sulvanite Cu3VS4 (P-43m): calculated and measured properties

### Density
| source | value | notes |
|---|---|---|
| DFT-PBE | 3.83 g/cm³ | calculated |
| r2SCAN+rVV10 | 4.04 g/cm³ | calculated |
| r2SCANh | 3.91 g/cm³ | calculated |
| DFT-r2SCAN | 3.95 g/cm³ | calculated |
| DFT-PBEsol | 4.044 g/cm³ | calculated |
| lab | 3.86 g/cm³ | sulvanite |
| lab | 3.94 g/cm³ | sulvanite, calculated from cell, X-ray |
| lab | 4 g/cm³ | sulvanite |

### Lattice constant a
| source | value | notes |
|---|---|---|
| r2SCAN+D4 | 5.342 Å | calculated |
| optB88-vdW | 5.402 Å | calculated |
| DFT-r2SCAN | 5.377 Å | calculated |
| DFT-HSE06 | 5.458 Å | calculated |
| DFT-PBEsol | 5.322 Å | calculated |
| PBE+D3 | 5.311 Å | calculated |
| optB86b-vdW | 5.359 Å | calculated |
| OFR2 | 5.334 Å | calculated |
| vdW-DF-cx | 5.33 Å | calculated |
| HSEsol | 5.372 Å | calculated |
| revPBE+D3 | 5.249 Å | calculated |
| DFT-PBE | 5.435 Å | calculated |
| HSE06+D3 | 5.315 Å | calculated |
| DFT (LDA) | 5.243 Å | calculated |
| lab | 5.38 Å | H2_4, diffraction |
| lab | 5.398 Å | cubic |
| lab | 5.37 Å | cubic, primitive cell |
| lab | 5.393 Å | sulvanite |

### Band gap
| source | value | notes |
|---|---|---|
| DFT-PBEsol | 1.04 eV | calculated |
| TASK, on the r2SCAN structure | 1.32 eV | calculated |
| OFR2 | 1.14 eV | calculated |
| GW (G₀W₀@PBE) | 2.10 eV | calculated |
| r2SCAN+rVV10 | 1.19 eV | calculated |
| HSEsol | 2.04 eV | calculated |
| revPBE+D3 | 1.09 eV | calculated |
| PBE0 | 2.78 eV | calculated |
| an optimally tuned hybrid with spin-orbit coupling | 2.18 eV | calculated |
| an optimally tuned hybrid with spin-orbit coupling, on the r2SCAN structure | 2.18 eV | calculated |
| DFT-HSE06 | 2.04 eV | calculated |
| CAM-B3LYP, on the r2SCAN structure | 4.85 eV | calculated |
| GW (G₀W₀@HSE06) | 2.27 eV | calculated |
| DFT-PBE | 1.02 eV | calculated |
| lab | 1.3 eV | optical gap, at an unstated temperature, by infrared absorption |
| lab | 1.55 eV | powder, optical spectroscopy |